Calculated properties

SnSi3C4 [P3m1], (11-20) surface, 8.0 Å film
functional: r2SCAN
EA: 4.46 eV

α-PbO2-type GeO<sub>2</sub>, (100) surface, 4.3 Å film
functional: HSE06@PBE
calculated E<sub>g</sub>: 3.72 eV
observed: bulk GeO2 (rutile, P42/mnm): band gap 4.68 eV (10 K, optical absorption)

HgZnSSe [R3m]
functional: PBE
volume: 25.2 A^3/atom

Ti<sub>3</sub>CN<sub>2</sub> [P-3m1, #164], neutral N interstitial, 24-atom cell, from the pure elements
functional: MACE-MPA-0 (machine-learned potential)
energy of formation: 2.93 eV